With PBE0 with 35% exact exchange, we obtain for Ag3Co2F7 in P1 (share: 35) a PBE0 gap (35% EXX) of 4.64 eV.
With DFT-r2SCAN, we obtain for Mg2 Mn3 N10 Si5 in P1, no. 1 a computed Eg (direct) of 1.87 eV.
With DFT-r2SCAN, we obtain for AgMnO4 in Imma a heat of formation of -0.97 eV/atom.
Calculations on Au4HgPbP4 in P21/m with r²SCAN+rVV10 yield a crystal density of 10.62 g/cm3, a cohesive energy (E_coh) of 3.49 eV/atom and a total DOS at the Fermi energy of 0.29 per eV per atom.
Calculations on Cl4 Cs1 Mn1 in R-3, no. 148 with r²SCAN+U yield a crystal density of 3.01 g/cm3 and an E_compound − E_competing phases of 29 meV atom⁻¹.
Calculations on Cd5 Cs1 Li1 O6 in Cm, no. 8 with DFT-r2SCAN yield a volume of 17.1 Å3/atom.
With DFT-HSE06, we obtain for CsLi3Cl4 in I-4m2 a computed bandgap energy of 6.99 eV.
Calculations on Mn2 O4 Sr1 in Ama2, no. 40 with PBE+U yield a crystal density of 5.02 g/cm3.
With DFT-HSE06, we obtain for Li2MgHgSb2 in P-4m2 a computed bandgap energy of 0.76 eV.
Calculations on KMnCl3 in Pnma with r²SCAN+U yield a max. AM spin splitting of 0.06 eV, an average altermagnetic (AM) splitting of opposite-spin bands of 0.006 eV and an E(lowest non-altermagnetic order) − E(lowest altermagnetic order) of 4.5 meV per magnetic atom.
Calculations on CsCrO2 in R-3m with r²SCAN+U (remark: the magnetic order is undecided) yield a largest atomic magnetic moment of 2.58 Bohr magnetons, a μ0M of 0.60 T and a ferromagnetic stabilization energy relative to the lowest competing magnetic order of 0.0 meV per magnetic atom.
Calculations on NaNb3O8 in Pmmn with DFT-r2SCAN yield a net spin moment of 0.00 μB per atom.
Calculations on LiEu2MgH6 in P4/mmm with DFT-r2SCAN yield a net spin moment of 1.49 μB per atom.
With r²SCAN+rVV10, we obtain for Mn4Fe2BeAl in Pmm2 a heat of formation of -0.07 eV/atom.
With DFT-r2SCAN, we obtain for Zr5Al3B in P63/mcm a net spin moment of 0.00 μB per atom.
With DFT-PBE, we obtain for RbSm5Te8 in C2/m a volume of 39.5 Å3/atom.
With DFT-r2SCAN, we obtain for La2 O2 Sb1 in I4/mmm, no. 139 a shear modulus of 32 GPa and an elastic modulus (E) of 82 GPa.
With DFT-r2SCAN, we obtain for Hf2Ni21Be6 in Fm-3m a volume of 10.5 Å3/atom.
Calculations on rhombohedral TiF3 in R-3c with DFT-r2SCAN yield a largest atomic magnetic moment of 0.72 Bohr magnetons and a μ0M of 0.20 T.
Calculations on F6 K2 Pt1 Zn1 in Fm-3m, no. 225 with DFT-r2SCAN yield a volume of 14.9 Å3/atom.
Calculations on Cl6 Hf1 Tl2 in Fm-3m, no. 225 with DFT-r2SCAN yield a crystal density of 5.24 g/cm3, an E_compound − E_competing phases of -91 meV atom⁻¹ and a cohesive energy (E_coh) of 3.82 eV/atom. When it is measured, the density is 5.25 g/cm³.
With DFT-r2SCAN, we obtain for As1 Fe1 Sc1 in Pnma, no. 62 a volume of 15.9 Å3/atom.
With r²SCAN+U+rVV10, we obtain for Cl2 Co2 O1 in Fddd, no. 70 a crystal density of 4.24 g/cm3 and an E_compound − E_competing phases of 94 meV atom⁻¹.
With HSEsol, we obtain for Cd1 Te1 a volume of 34.1 Å3/atom. In experiments on it, the volume is 34.01 Å³/atom (diffraction).